First-principles data

As measured, unstrained Sn2NaAs2 (R-3m) has a volume of 25.55 Å³/atom (diffraction). We ran PW91 on Sn2NaAs2 (space group R-3m, #166) (+2.4% uniaxial strain along [1-100]) and found that its cell volume per atom is 27.5 Å³/atom.
When Sn5Se2Te3 (space group R-3m, #166) (+2.4% uniaxial strain along [0001]) is calculated with DFT-r2SCAN, the elastic strain energy is 2.410 meV/atom and the axial stress under uniaxial loading (tensile positive) is 1.056 GPa.
We ran SevenNet-l3i5 (machine-learned potential) on TaBaPO2 (space group P4/mmm, #123) and found that its E_f is -1.96 eV per atom.
When GaScAu2Se4 (space group P-3m1, #164) is calculated with r²SCAN+D3(BJ), the hole effective mass mh* harmonically averaged over directions is 0.474 m0, the polycrystalline shear modulus in the Voigt-Reuss-Hill approximation is 15.14 GPa, the E_VRH is 42.06 GPa, the C11 is 74.80 GPa and the C12 is 31.85 GPa.
We ran DFT-PBEsol on VPO5 (space group P4/nmm, #129) and found that its calculated E_gap is 1.47 eV.
We ran MACE-MPA-0 (machine-learned potential) on AlZnScC2 (space group P-4m2, #115) and found that its cell volume per atom is 13.5 Å³/atom.
In the lab, OsHf (Pm-3m) shows a = 3.239 Å (CsCl type). When OsHf (space group Pm-3m, #221) is calculated with DFT-PBEsol, the calculated density is 18.35 g/cm^3, the mean nearest-neighbour (NN) spacing is 2.788 Å, the length of lattice vector a is 3.219 Å and the average distance from the Os site to its 8 nearest neighbors is 2.788 Å.
As measured, ZrPbO3 (Pm-3m) has a C11 of 180 GPa (cubic perovskite, single crystal, paraelectric phase, just above Tc, slightly clamped, Brillouin light scattering) and a C44 of 71.3 GPa (cubic perovskite, single crystal, paraelectric phase, about 151 K above the antiferroelectric transition, Brillouin light scattering). We ran DFT-r2SCAN on cubic ZrPbO3 and found that its polycrystalline shear modulus in the Voigt-Reuss-Hill approximation is 85.66 GPa, its E_VRH is 220.2 GPa, its C11 is 326.5 GPa, its C12 is 93.53 GPa and its C44 is 69.60 GPa.